Calculated properties

Task: estimate the DFT-HSE06 result for monoclinic Rb2Se2SiTe (#12).
Answer: calculated band gap 2.4 eV

Task: estimate the r2SCAN+U result for trigonal CaFeO6Pu (#163).
Answer: calculated band gap 1.6 eV

Task: estimate the DFT-HSE06 result for orthorhombic Ca3N3Ru (#63).
Answer: calculated band gap 0.8 eV

Experiment gives Na2MgPb (P63/mmc) a band gap of 0 eV (metallic, no gap).
Task: estimate the DFT-HSE06 result for Na2MgPb (P63/mmc).
Answer: calculated band gap 0.0 eV